SOGGA gives FeCo$_2$Pt$_2$Pd$_3$ (space group P4/nmm) (2 + 2 superlattice) a cell volume per atom of 13.2 Å3/atom. DFT (r2SCAN) predicts that HfZrO$_4$ (HZO) (space group Pm) (3 + 3 superlattice) has a cell volume per atom of 11.3 Å3/atom. DFT-LDA gives CuAuS$_2$F$_2$ (space group P2/m) (1 + 1 superlattice) a cell volume per atom of 15.5 Å3/atom. hybrid DFT (HSE06) gives PbSnTeSe (space group Pc) (2 + 2 superlattice) a cell volume per atom of 32.3 Å3/atom. vdW-DF-cx gives cubic calcium titanate (space group Pm$\bar{3}$m) a cell volume per atom of 11.4 Å3/atom. In experiments on CaTiO3 (Pnma), the volume is 11.18 Å³/atom (diffraction). PET-OMAD-S (machine-learned potential) gives Y$_6$Ru$_4$ZnCd (space group P4/mmm) (2 + 2 superlattice) a cell volume per atom of 20.4 Å3/atom. DFT (r2SCAN) gives tetragonal germanium phosphide (space group I4mm) a cell volume per atom of 17.8 Å3/atom. When GeP (C2/m) is measured, the volume is 20.75 Å³/atom (90 K, diffraction). MACE-MPA-0 (machine-learned potential) gives Lu$_6$InPbC$_2$ (space group P4/mmm) (1 + 1 superlattice) a cell volume per atom of 22.0 Å3/atom. DFT (r2SCAN) gives TiIrRh (space group P2/c) (2 + 2 superlattice) a cell volume per atom of 14.4 Å3/atom. MACE-MPA-0 (machine-learned potential) gives Ni$_2$CuPb (space group Pmmn) a cell volume per atom of 14.2 Å3/atom. DFT (r2SCAN) predicts that La2AgPb (space group Fm-3m) has a cell volume per atom of 30.2 Å3/atom. DFT (PBEsol) gives MnFe$_3$Co$_3$Pt (space group Pm) (2 + 2 superlattice) a cell volume per atom of 11.7 Å3/atom. hybrid DFT (HSE06) predicts that Zn4Ga2MgAl (space group C2/m) (1 + 1 superlattice) has a cell volume per atom of 16.7 Å3/atom. DFT (PBEsol) gives HfZrTi2N4 (space group P2/m) a cell volume per atom of 10.5 Å3/atom. DFT (PBEsol) predicts that MoPdNi$_2$Ge$_2$ (space group P4mm) has a cell volume per atom of 13.4 Å3/atom. MACE-MPA-0 (machine-learned potential) predicts that Ti$_2$Ta$_2$Ru$_2$Co$_3$Ni$_3$ (space group R3m) (2 + 2 superlattice) has a cell volume per atom of 13.4 Å3/atom. DFT (PBEsol) predicts that trigonal Cs3RbK2BiAs (space group P3m1) (SL with (m, n) = (2, 2)) has a cell volume per atom of 46.2 Å3/atom. DFT (r2SCAN) gives Zn$_2$SnGeAs$_4$ (space group Pc) (2 + 2 superlattice) (remark: doubtful: a label or description may not fit the structure that was computed) a cell volume per atom of 23.9 Å3/atom. DFT (PBEsol) predicts that Rh2AlGa (space group R-3m) (4 + 4 superlattice) has a cell volume per atom of 13.3 Å3/atom. PET-OMAD-S (machine-learned potential) gives KInSb (space group C2/m) a cell volume per atom of 35.4 Å3/atom. DFT-LDA predicts that MnNi$_2$Pd$_2$Cu$_3$ (space group P4mm) (1 + 1 superlattice) has a cell volume per atom of 11.6 Å3/atom. DFT (PBEsol) gives TaNbMn$_2$Fe$_2$ (space group Imm2) (1 + 1 superlattice) a cell volume per atom of 12.5 Å3/atom. PET-OMat-S (machine-learned potential) predicts that TiV$_2$Mo (space group Immm) has a cell volume per atom of 14.9 Å3/atom. MACE-MPA-0 (machine-learned potential) gives TaNbCr$_3$Co (space group P2/c) (2 + 2 superlattice) a cell volume per atom of 13.6 Å3/atom.